Calculations on Cu₁₁V₆O₂₆ in P1̄, no. 2 with r2SCAN+U (remark: with a line 83% as strong at 700 cm⁻¹) yield a frequency ω of the phonon with the highest infrared intensity of 670 1/cm. With r2SCAN+U, we obtain for Li₄Ni₃Ti₅O₁₆ in Cm, no. 8 (remark: with a line 100% as strong at 308 cm⁻¹) a frequency ω of the phonon with the highest infrared intensity of 286 1/cm. Calculations on inverse spinel NiFe₂O₄ in P4₁22, no. 91 with r2SCAN+U yield a frequency ω of the phonon with the highest infrared intensity of 560 1/cm, an integrated intensity of the strongest infrared band of 1591 km/mol per formula unit, a ΣI_IR/V (all modes) of 75.89 km/mol per Å³, an IR intensity ratio I_max/ΣI of 29 % and a highest Γ-point phonon frequency without LO–TO splitting of 704 1/cm. Experimentally, NiFe2O4 (inverse spinel, Fd-3m) has a highest zone-centre phonon of 704 cm⁻¹ (single crystal, 300 K, polarized Raman spectroscopy). With r2SCAN+U, we obtain for CuTi2O2(PO4)2 in P21/c (remark: with a line 94% as strong at 670 cm⁻¹) a frequency ω of the phonon with the highest infrared intensity of 1047 1/cm. With r2SCAN+U, we obtain for K₂Cu₃Ge₅O₁₄ in P1̄, no. 2 (remark: with a line 98% as strong at 463 cm⁻¹) a frequency ω of the phonon with the highest infrared intensity of 780 1/cm. Calculations on CuNiF₆ in R3̄, no. 148 with r2SCAN+U (remark: with a line 92% as strong at 583 cm⁻¹) yield a frequency ω of the phonon with the highest infrared intensity of 533 1/cm. Calculations on Ca5CuO6 in C2/m with r2SCAN+U (remark: with a line 83% as strong at 259 cm⁻¹) yield a frequency ω of the phonon with the highest infrared intensity of 271 1/cm.